When hexagonal AsKSn [P63mc, hexagonal] is calculated with r²SCAN+rVV10, the energy separation between the two highest valence bands is 0.68 eV. We ran r²SCAN+rVV10 on rhombohedral Br3GeLi [R3c, rhombohedral] and found that its electron effective mass m* is 0.98 mₑ. We ran r²SCAN+rVV10 on monoclinic CHKN4O [P21/c, monoclinic] and found that its B/G ratio is 1.76, its compressional wave velocity is 3.81 km s⁻¹, its transverse sound velocity is 2.17 km s⁻¹, its average sound velocity is 2.41 km s⁻¹, its characteristic Debye temperature Θ is 311 K and its theoretical minimum κ_L is 0.85 W m-1 K-1. We ran DFT-r2SCAN on rhombohedral N3SY4 [R-3m, rhombohedral] (remark: metallic, and in good metals electrons carry most of the heat) and found that its B/G ratio is 1.40, its compressional wave velocity is 7.09 km s⁻¹, its transverse sound velocity is 4.29 km s⁻¹, its average sound velocity is 4.74 km s⁻¹, its characteristic Debye temperature Θ is 558 K and its theoretical minimum κ_L is 1.4 W m-1 K-1. We ran r²SCAN+rVV10 on the Mössbauer hyperfine parameters of 121Sb in tetragonal BaInPd2Sb [P4/nmm, tetragonal] and found that its Sb IS vs. InSb is -0.47 mm/s, its quadrupole coupling eQV_zz at the Sb site is 8.77 mm/s, its electric field gradient V_zz at Sb is -20.0 ×10²¹ V/m² and its Sb quadrupolar asymmetry parameter η_Q is 0.00. We ran DFT-r2SCAN on tetragonal CaLaSn [I4/mmm, tetragonal] and found that its 400–700 nm absorption cross section per volume of a sphere in water in the small-particle limit is 18 μm²/μm³ and its 700–1350 nm absorption cross section per volume of a sphere in water in the small-particle limit is 4.5 μm²/μm³. In the lab, ZnGa2Se4 (defect chalcopyrite (uncertain)) shows a density of 5.21 g/cm³. In the lab, ZnGa2Se4 (defect stannite, I-42m) shows a bulk modulus of 47 GPa (powder, 300 K, high-pressure X-ray diffraction). When tetragonal zinc gallium selenide (ZnGa2Se4) [P-42m, tetragonal] is calculated with DFT-r2SCAN, the shear modulus of elasticity is 29.5 GPa, the Young's modulus of elasticity is 73.9 GPa, the Poisson's ratio (μ) is 0.25, the mass density is 5.14 g/cm3, the K is 49.3 GPa and the universal elastic anisotropy index is 0.94. We ran DFT-r2SCAN on tetragonal CuHfNb [P4/nmm, tetragonal] and found that its minimum Cu–Cu interatomic distance is 2.66 angstrom, its Hf–Cu nearest-neighbor distance is 2.73 angstrom and its minimum Nb–Nb interatomic distance is 2.80 angstrom. We ran r²SCAN+rVV10 on orthorhombic AuBi3Ga [Ima2, orthorhombic] and found that its imaginary part of the dielectric constant due to interband transitions at 3 eV is 13 and its imaginary part of the dielectric constant due to interband transitions at 5 eV is 4.9. We ran DFT-r2SCAN on tetragonal RhSn3Sr [I4mm, tetragonal] and found that its electronic density of states at the Fermi level N(E_F) is 0.35 per eV per atom. In experiments on PtGe2 (Pnnm), the volume is 17.39 Å³/atom (diffraction). When orthorhombic platinum digermanide (PtGe2) [Pnnm, orthorhombic] is calculated with DFT-r2SCAN, the mean atomic volume is 17.7 Å³ per atom. We ran DFT-r2SCAN on Hf2Pd2AlBi [I-42d] and found that its per-atom electron population of the occupied Bi(6s) states is 1.6, its band center ε_6s − E_VBM of occupied Bi states is -11.76 eV, its per-atom electron population of the occupied Bi(6p) states is 3.6 and its band center ε_6p − E_VBM of occupied Bi states is -3.43 eV.